First-principles data

Compound  Symmetry  System  Functional  Remark  Volume [Å³ per atom]  expt.
Ti6PtPd  Pm-3  -  PET-OMAD-S (machine-learned potential)  -  15.5  -
K2Pd3Se4  Fmmm  -  DFT-r2SCAN  -  25.9  -
BaCa2La  P4/mmm  -  BLYP  doubtful: it relaxed to a cell whose proportions differ from the given one's by over 8%  44.8  -
CsAcTeSe  R3m  -  DFT-r2SCAN  -  42.8  -
In  I4/mmm  -  DFT-r2SCAN  -  26.3  volume = 26.14 Å³/atom (diffraction)
ZrTi2CuN  P4/mmm  -  DFT-PBEsol  -  14.3  -
MgHgZnSe3  P3m1  -  DFT (LDA)  -  25.2  -
GaB4As3PSb  P1  -0.8% uniaxial strain along [100]  DFT-r2SCAN  -  15.6  -
MgHg4Se3Te2  R3m  -  DFT-r2SCAN  -  31.3  -
GeSn10C  P3m1  -  DFT-r2SCAN  -  31.0  -
K3TaS4  P-43m  -  DFT-r2SCAN  -  58.6  K3TaS4 (Pnma): volume = 29.71 Å³/atom (293 K, diffraction)
CaNiN  P4_2/mmc  -  r²SCAN+rVV10  -  14.5  volume = 14.98 Å³/atom (diffraction)
W3Ti  P4/mmm  -  DFT (LDA)  -  15.2  -
Ti4GaSn  P-6m2  -4.5% (11-20) biaxial strain  DFT-PBEsol  -  15.7  -
Ba2SiO4  P2_1/m  -  DFT-r2SCAN  -  17.8  Ba2SiO4 (Pnma): volume = 15.84 Å³/atom (diffraction)
Ba4SrAu2S7O  Cm  -1.5% (100) biaxial strain  DFT-HSE06  -  26.1  -